Computed values

Compound, Space group, Case, experiment, Functional, Result
SrCu₆F₈, "R3̄, rhombohedral", "(0001) biaxial strain, ε = +1.5%", -, r2SCAN, computed lowest direct bandgap 0.663 eV
t-HfO₂, -, "ε_[110] = -1.6%, uniaxial", unstrained HfO2 (phase not stated): smallest direct gap 5.9 eV, HSE06, computed lowest direct bandgap 6.366 eV; strain-induced change in total energy 4.472 meV per atom; tension-positive uniaxial stress -7.955 GPa
Mg₅S₄Te, "I4̄, tetragonal", -, -, HSE06, computed lowest direct bandgap 3.886 eV
Li6Pb4TaNbN8, C2, on the lattice of Li6Ba4TaNbN8, -, rev-vdW-DF2, computed lowest direct bandgap 1.311 eV
rutile SnO₂, "P4₂/mnm, tetragonal", "ε_[110] = +1.6%, uniaxial", "unstrained SnO2 (rutile, P42/mnm): band gap 3.7 eV (0 K)", r2SCAN+rVV10, computed lowest direct bandgap 1.722 eV
Na3TaSe4, I-42m, -, -, SCAN+rVV10, computed lowest direct bandgap 2.839 eV
Cd₅OTe₄, "I4̄m2, tetragonal", "ε_[001] = -3.6%, uniaxial", -, PBE0, computed lowest direct bandgap 1.966 eV
Mg₂Zn₃Se₅, "Imm2, orthorhombic", lattice parameters set to Mg₂Zn₃S₅ values, -, GW (G₀W₀@r2SCAN), computed lowest direct bandgap 3.825 eV
C₆H₄BCl₃N₂Se, "C2/m, monoclinic", -, -, v2-sregTM, computed lowest direct bandgap 1.761 eV
CaV₂O₆, "P3̄1m, trigonal", -, -, r2SCAN+rVV10, computed lowest direct bandgap 2.174 eV
Ba₂SiSe₂S₂, "P2₁/m, monoclinic", -, -, r2SCAN50, computed lowest direct bandgap 6.007 eV
chalcopyrite CdSnAs2, I-42d, -, band gap 0.26 eV, HSE06, computed lowest direct bandgap 0.235 eV
InB₃P₄, "P4̄m2, tetragonal", -, -, HSE06, computed lowest direct bandgap 0.685 eV
TlAu2BiCl6, R-3, -, -, DD-r2SCANH, computed lowest direct bandgap 4.133 eV
SiI₃F, "Pnma, orthorhombic", pressurized to 4.5 GPa, -, r2SCAN+rVV10, computed lowest direct bandgap 3.099 eV
Ga₆AlP₆As, "R3m, rhombohedral", -, -, HSE06, computed lowest direct bandgap 2.283 eV